MgH12TeO9 (R3): calculated and measured properties

Lattice constant a. Calculations give 8.931 Å with DFT-PBEsol. In the lab it is 9.029 Å.

Lattice constant c. Calculations give 8.533 Å with DFT-PBEsol. Experiment gives 8.979 Å.